Compound  Space group  Theory  Shear modulus [GPa]  Young's modulus [GPa]  observed
orthorhombic Hf3GeN  Cmcm  r²SCAN  102  259  -
TaPtAl  Imma  r²SCAN  131  331  -
tetragonal GaNi6Si  P4/mmm  r²SCAN  109  281  -
rhombohedral Al8LaSr3  R3m  r²SCAN  43  103  -
orthorhombic Be4SrO5  Pmn2_1  r²SCAN  60  154  -
SrTa2O6  P4/mmm  r²SCAN  101  263  -
rhombohedral Hg7TiMg8  R3m  r²SCAN  21  57  -
orthorhombic TaThGaBaN3  Cmcm  r²SCAN  63  161  -
brannerite-type magnesium metavanadate  -  r2SCAN+U  40  98  -
cubic ZnNi3  Pm-3m  r²SCAN  77  203  -
Ca2MnGaO5  Ima2  r²SCAN  62  162  -
triclinic AlNaSiTeSe2S  P1  r2SCAN+rVV10  12  29  -
orthorhombic Al2Cu2CaLi  Cmmm  PBEsol  41  100  -
Pb2Ti4O9F2  C2/m  r²SCAN  61  157  -
orthorhombic NiLa2O4  Cmce  r2SCAN+U  70  181  -
trigonal SnCaTeO6  P-31c  r2SCAN+rVV10  57  146  -
cubic Nb6Hf10C15  Im-3m  r²SCAN  187  451  -
rhombohedral Be3HgI6  R-3  r2SCAN+rVV10  5  13  -
rhombohedral Nb2TiC2  R-3m  r²SCAN  141  352  -
Ag3Sn  Amm2  r²SCAN  21  58  Ag3Sn (Pmmn): Young's modulus 78.9 GPa (nanoindentation)
tetragonal Ga4BN5  P-4m2  r²SCAN  41  114  -
hexagonal Mo3Ge2N2  P-6m2  r²SCAN  108  280  -
monoclinic Zr2Ba3S7  P2_1/m  r2SCAN+rVV10  27  69  Zr2Ba3S7 (P42/mnm): Young's modulus 69 GPa (nanoindentation of a single crystal)
triclinic Ba3CdFe4S8O32  P1  r2SCAN+U  22  55  -